First-principles data

ZrVN2 [P4/mmm, No. 123], in the unit cell of ZrTiN2 by MACE-MPA-0 (machine-learned potential) -> bulk modulus 190 GPa
MoSe2, free-standing 2D crystal, biaxial strain ε_∥ = -2% by r²SCAN -> mean distance to the nearest neighbour 2.519 Å, height between the outermost atoms 3.356 Å, shortest distance from Se to its first shell of neighbours 2.519 Å, longest distance from Se to its first shell of neighbours 2.519 Å
B1 GeC by GFN1-xTB (tight binding) -> volume 10.6 Å³ per atom
NiCoAl [F-43m, No. 216], (001) plane strained biaxially by -1.5% by GGA-PBEsol -> net moment 0.36 μB per atom
NiO [Fm-3m, No. 225], at 5 GPa by GGA-PBE (remark: doubtful) -> density of states within about 0.2 eV of the Fermi level 0.925 states/eV per atom, mean Fermi velocity 4.158 10⁵ m/s
rutile GeO2 [P4_2/mnm, No. 136] by MACE-MPA-0 (machine-learned potential) -> bulk modulus 204 GPa [observed: bulk modulus = 257.6 GPa (rutile, ultrasonics)]
CsO [Immm, No. 71], (100) plane strained biaxially by +1% by GGA-PBEsol (remark: without LO-TO splitting) -> top optical phonon 833 cm⁻¹ [observed: unstrained CsO (Immm): highest zone-centre phonon = 742.5 cm⁻¹ (powder, Raman)]
PtMg2 [Fm-3m, No. 225] by GGA-PBE -> lowest optical phonon at the zone centre (negative if imaginary) 192.6 cm⁻¹
K2Te [Fm-3m], +1% biaxial strain in the (110) plane, other dimensions held by LDA -> calculated smallest direct gap 1.893 eV
ordered In0.5Al1.5O3 [R3, No. 146], (0001) plane strained biaxially by -1.2% by MACE-MPA-0 (machine-learned potential) -> volume 9.5 Å³ per atom
Sc5Al2P7 [C2/m], +2% biaxial strain in the (010) plane by r²SCAN -> density of states within about 0.4 eV of the Fermi level 0.110 states/eV per atom, energy relative to the unstrained cell 9.882 meV/atom, mean in-plane stress, positive in tension 4.235 GPa
Sn3PbSe2Te2 [I4/mmm, No. 139], (001) plane strained biaxially by -1.5% by PBE+SOC -> volume 30.0 Å³ per atom
TiMoTe4 [P2_1/m, No. 11] by LDA -> volume 25.0 Å³ per atom
cubic BaTiO3 [Pm-3m, No. 221] by GGA-PBE (remark: without LO-TO splitting) -> top optical phonon 453 cm⁻¹ [observed: BaTiO3 (P4mm): highest zone-centre phonon = 515 cm⁻¹ (single crystal, Raman)]
Si2CGe [P-4m2, No. 115], (001) plane strained biaxially by +2% by r²SCAN -> volume 15.5 Å³ per atom
Hf2TiMoSi4 [Pmmm, No. 47] by SCAN -> density of states within about 0.2 eV of the Fermi level 0.511 states/eV per atom